When Mg3Al2Se6 (R3) is calculated with PET-OMAD-S (machine-learned potential), the volume is 26 Å³/atom. We ran LDA on CoPtNi6 (P-6m2) and found that its net magnetic moment is 0.7 μB/atom. We ran r²SCAN on Be2Zn2STe3 (R3m) (+3.38% shear strain between [11-20] and [0001]) and found that its theoretical smallest direct gap is 1.201 eV. When Ba3Au2Zn2P4 (P-3m1) (-3% biaxial strain in the (0001) plane) is calculated with r²SCAN, the strain normal to the (0001) plane is 2.674 %. When Ti4WCu3 (P4/mmm) (-1.5% biaxial strain parallel to (100)) is calculated with CHGNet 0.3.0 (machine-learned potential), the volume is 15 Å³/atom. When Na2AgCl (Cmcm) is calculated with LDA (remark: doubtful: it relaxed to a cell whose proportions differ from the given one's by over 8%), the volume is 22 Å³/atom. Experiment gives MoB (I41/amd) at ambient pressure a volume of 10.23 Å³/atom (diffraction). We ran HSE06 on molybdenum monoboride (I4_1/amd) (under 2 GPa) and found that its volume is 10 Å³/atom. We ran PBE0 on PbCd3S4 (Cm) (remark: doubtful: it includes the strain energy of another functional's geometry) and found that its energy relative to the Pm order is -0.241 meV/atom.